Simulation summary

[PET-OMAD-S (machine-learned potential)] SiZrCN (P4/mmm): elastic constant C44 = 80.38 GPa, Poisson's ratio (Hill average) = 0.209, longitudinal speed of sound in a polycrystal = 8.274 km/s, transverse speed of sound in a polycrystal = 5.016 km/s, elastic Debye temperature = 742.0 K
[r²SCAN] AuZn (Pm-3m), fixed CuZn cell: elastic constant C44 = 151.7 GPa, Poisson's ratio (Hill average) = 0.408
[MACE-MPA-0+D3(BJ) (machine-learned potential)] ordered Hf0.25Zr0.75O2 (R-3m): elastic constant C44 = 162.5 GPa, Poisson's ratio (Hill average) = 0.335, longitudinal speed of sound in a polycrystal = 7.125 km/s, transverse speed of sound in a polycrystal = 3.549 km/s, elastic Debye temperature = 531.1 K
[SevenNet-l3i5 (machine-learned potential)] La2BiAlO6 (R-3): elastic constant C44 = 32.71 GPa, Poisson's ratio (Hill average) = 0.334, longitudinal speed of sound in a polycrystal = 4.822 km/s, transverse speed of sound in a polycrystal = 2.408 km/s, elastic Debye temperature = 332.8 K
[PET-OMat-S (machine-learned potential)] CoCu2Sn (P4mm): elastic constant C44 = 45.24 GPa, Poisson's ratio (Hill average) = 0.373
[PET-MAD-S 1.6 (machine-learned potential)] AlB2-type MoB2: elastic constant C44 = 144.3 GPa, Poisson's ratio (Hill average) = 0.233, longitudinal speed of sound in a polycrystal = 7.414 km/s, transverse speed of sound in a polycrystal = 4.377 km/s, elastic Debye temperature = 700.4 K [experiment: MoB2 (phase not stated): Debye temperature 534 K (calorimetric, low-temperature heat capacity)]
[r²SCAN] InLa (Pm-3m), on the lattice of ThLa: elastic constant C44 = 27.98 GPa, Poisson's ratio (Hill average) = 0.277, longitudinal speed of sound in a polycrystal = 3.023 km/s, transverse speed of sound in a polycrystal = 1.680 km/s, elastic Debye temperature = 171.6 K
[GFN1-xTB (tight binding)] hexagonal diamond Si: elastic constant C44 = 34.66 GPa
[PET-OMat-S (machine-learned potential)] Ta2Nb2CrWN6 (P-6): elastic constant C44 = 133.7 GPa, Poisson's ratio (Hill average) = 0.304, longitudinal speed of sound in a polycrystal = 6.395 km/s, transverse speed of sound in a polycrystal = 3.395 km/s, elastic Debye temperature = 506.2 K
[PET-OMat-S (machine-learned potential)] α-Pa: elastic constant C44 = 65.44 GPa, Poisson's ratio (Hill average) = 0.317
[PET-OMat-S (machine-learned potential)] Lu5Sn3 (P63/mcm): elastic constant C44 = 45.60 GPa, Poisson's ratio (Hill average) = 0.222, longitudinal speed of sound in a polycrystal = 3.739 km/s, transverse speed of sound in a polycrystal = 2.235 km/s, elastic Debye temperature = 246.9 K
[GFN1-xTB (tight binding)] omega-Ti: elastic constant C44 = 21.59 GPa, Poisson's ratio (Hill average) = 0.369, longitudinal speed of sound in a polycrystal = 6.779 km/s, transverse speed of sound in a polycrystal = 3.092 km/s, elastic Debye temperature = 394.4 K [experiment: C44 70.5 GPa (300 K, measured polycrystal stiffness); Ti (P63/mmc): Poisson's ratio 0.34 (>99% purity), longitudinal speed of sound 6.33 km/s (polycrystal, 293 K), transverse speed of sound 3125 m/s (298 K), Debye temperature 425 K (calorimetric, from low-temperature specific heat, critically selected value)]
[PET-OMat-S (machine-learned potential)] PtNi3Cu2Al4 (P3m1): elastic constant C44 = 40.70 GPa
[PET-OMat-S (machine-learned potential)] BaCa2Sb2 (P-3m1), fixed BaCa2Bi2 cell: elastic constant C44 = 19.16 GPa
[GGA-PBE] In2PSb (P3m1) (remark: doubtful): elastic constant C44 = 18.65 GPa, Poisson's ratio (Hill average) = 0.291, Vickers hardness (empirical estimate) = 3.284 GPa, longitudinal speed of sound in a polycrystal = 3.810 km/s, transverse speed of sound in a polycrystal = 2.070 km/s, elastic Debye temperature = 218.2 K
[SevenNet-l3i5 (machine-learned potential)] Ni3Co3Al2 (P-6m2): elastic constant C44 = 55.08 GPa